DFT results

- SiC in #15: PET-OMAD-S (machine-learned potential) atomic volume 10.2 Å^3/atom [observed: SiC (24-layer polytype, R3m): volume 10.37 Å³/atom (diffraction)]
- KAlMo₂O₈ in #164: optB88-vdW atomic volume 15.7 Å^3/atom
- AgAuBr₂ in #156: PET-MAD-S 1.6+D3(BJ) (machine-learned potential) atomic volume 26.8 Å^3/atom
- Bi2RuFeO6 in Pmm2, +1% biaxial strain in the (100) plane: rev-vdW-DF2 (remark: doubtful) atomic volume 13.5 Å^3/atom
- AgAu₂Sn in #25: DFT-PBEsol atomic volume 18.4 Å^3/atom
- wurtzite GaAs in #186, +2.4% uniaxial strain along [11-20]: PET-OMAD-S (machine-learned potential) atomic volume 23.0 Å^3/atom [observed: unstrained GaAs (F-43m): volume 22.59 Å³/atom (diffraction)]
- Ba₂CaMoO₆ in #225, +3% biaxial strain in the (001) plane: SCAN atomic volume 15.4 Å^3/atom [observed: unstrained Ba2CaMoO6 (Fm-3m): volume 14.71 Å³/atom (diffraction)]
- Co₂NiCu₂ in #160, -0.5% biaxial strain in the (0001) plane: EAM (force field) atomic volume 11.3 Å^3/atom
- NbMo₂N₃ in #187, +1% biaxial strain in the (10-10) plane: DFT-PBEsol atomic volume 10.2 Å^3/atom
- Al₂NP in #156: WC atomic volume 15.2 Å^3/atom
- MgSiO₃ in #8, -1.5% biaxial strain in the (100) plane: DFT-PBEsol atomic volume 10.1 Å^3/atom [observed: unstrained MgSiO3 (Pbca): volume 10.43 Å³/atom (diffraction)]
- bilayer Ruddlesden-Popper Sr₃Mo₂O₇, -2% biaxial strain in the (001) plane: DFT-PBE atomic volume 13.4 Å^3/atom
- Bi₂NbS₃ in #164, at 1 GPa: DFT (LDA) atomic volume 20.8 Å^3/atom
- InGaSb₂ in #156: DFT-PBE atomic volume 33.3 Å^3/atom
- TaNb2N3 in Amm2, +1.5% uniaxial strain along [100]: PET-MAD-S 1.6 (machine-learned potential) atomic volume 11.0 Å^3/atom
- NbW2Mo in Pm, +1.5% uniaxial strain along [100]: PET-MAD-S 1.6 (machine-learned potential) atomic volume 16.5 Å^3/atom
- α-As: SCAN atomic volume 21.6 Å^3/atom [observed: volume 21.53 Å³/atom (diffraction)]
- NiMn₂SnO₆ in #146, -1.5% biaxial strain in the (0001) plane: MACE-MPA-0 (machine-learned potential) atomic volume 10.9 Å^3/atom
- Pt₂Al₃ in #164, -1.6% biaxial strain in the (0001) plane: MEAM (force field) atomic volume 15.9 Å^3/atom
- TaIrCo₂ in #123: PET-MAD-S 1.6 (machine-learned potential) atomic volume 12.9 Å^3/atom
- SeBr in Aea2, at 4 GPa: rev-vdW-DF2 atomic volume 24.2 Å^3/atom [observed: SeBr (Aea2) at ambient pressure: volume 31.48 Å³/atom (diffraction)]
- InAl₃AsP₃ in #8: DFT-PBEsol atomic volume 22.2 Å^3/atom
- TiHfCN in P4/mmm, -1% biaxial strain in the (001) plane: DFT-PBE atomic volume 10.8 Å^3/atom
- α-Si₃N₄: SevenNet-l3i5 (machine-learned potential) atomic volume 10.7 Å^3/atom [observed: volume 10.49 Å³/atom (diffraction)]